| Compound | Space group | Case | Functional | Remark | Result | observed |
|---|---|---|---|---|---|---|
| shandite-type Rh₃Pb₂Se₂ | - | neutral Rh-on-Pb antisite (RhPb) (8-fold site), 28-atom cell, from the pure elements | r2SCAN | - | formation energy 2.6 eV | - |
| PbSiGe2 | R3m | - | MACE-MPA-0 (machine-learned potential) | - | mean atomic volume 26 Å³/atom | - |
| In2SeS | R3m | sheet, 4 layers | PBE+D3(BJ) | - | cleavage energy Ecl 0.3 J/m2 | - |
| Mg₂ZnO₃ | Immm | (010)-oriented surface, 8.6 Å film | r²SCAN+rVV10 | - | ionisation energy 5.2 eV | - |
| Cd₆SeSTe₄ | P3 | - | BLYP | - | calculated energy gap 0.1 eV | - |
| lutetium orthoaluminate (LuAlO₃) | R3c | - | PBE0 | - | calculated energy gap 7.5 eV | - |
| Hf2ZrS6 | C2/m | sheet, 1 layer | LDA | - | electron affinity 5.5 eV | - |
| VS2 | P-3m1 | sheet, 3 layers | PBEsol | - | average DOS within approximately ±0.2 eV of the Fermi level 0.677 states/eV per atom | - |
| IrCoNiSi6 | Imm2 | (100) surface, 7.6 Å film | PBE | - | average DOS within approximately ±0.2 eV of the Fermi level 0.440 states/eV per atom | - |
| YLuV₂O₈ | I-4 | - | PBE+U | doubtful: it includes the strain energy of another functional's geometry | enthalpy of mixing ΔH_mix from the I41/a end members LuVO₄ and YVO₄ 0.193 meV per atom | - |
| Ba2BiSbS6 | C2/m | - | PET-MAD-S 1.6 (machine-learned potential) | - | formation energy per atom -1.2 eV atom⁻¹ | - |
| Ga₂AlN₃ | I-4m2 | neutral N monovacancy (VN) (next to 2 Al and 2 Ga), 30-atom cell | PBE | - | mean outward relaxation of the nearest neighbours around the defect -0.029 angstrom; max. displacement of host atoms 0.108 angstrom | - |
| GaAuS₃ | Cc | - | PET-MAD-S 1.6 (machine-learned potential) | - | mean atomic volume 22 Å³/atom | - |
| HfZrSnSe₆ | P312 | atomically thin sheet, 1 layer | PBE | - | ionisation energy 5.7 eV | - |
| Mg6ZnO7 | C2/m | neutral Mg vacancy (site 2 of 3), 42-atom cell | r2SCAN | - | net spin magnetic moment per cell 2 μ_B; maximum atom-resolved spin moment 0.236 μ_B | - |
| Sb₂SeTe₂ | Pm | - | HSE06@PBE | doubtful: the gap is so narrow that the bands may be crossed or inverted | calculated smallest direct gap 0.052 eV | Sb2SeTe2 (alloy, R-3m): band gap = 0.38 eV (4.2 K, infrared transmission) |